Simulation summary

[HISS] monoclinic ScIn2AlN4 (P2/m): computed widest gap in the density of states around EF = 3.133 eV, computed HOMO-LUMO gap = 3.133 eV
[DFT (LDA)] monoclinic Sr2AlGeP (P21/m) (remark: doubtful: the gap is so narrow that the bands may be inverted): mh* (harmonic average over directions) = 0.167 mₑ
[hybrid DFT (HSE06)] rock-salt CdS: unit cell dimension a = 5.453 angstrom, volumetric mass density = 5.917 g/cm3, mean distance to the closest neighbouring atom = 2.727 angstrom, mean interatomic distance between cadmium and its 6 nearest neighbouring atoms = 2.727 angstrom; vs expt.: a = 5.464 Å (powder); CdS (P63mc): density 4.9 g/cm³
[rVV10] W2Se3Te (P2/m) (remark: without LO-TO splitting): highest Γ-point phonon frequency = 277 cm⁻¹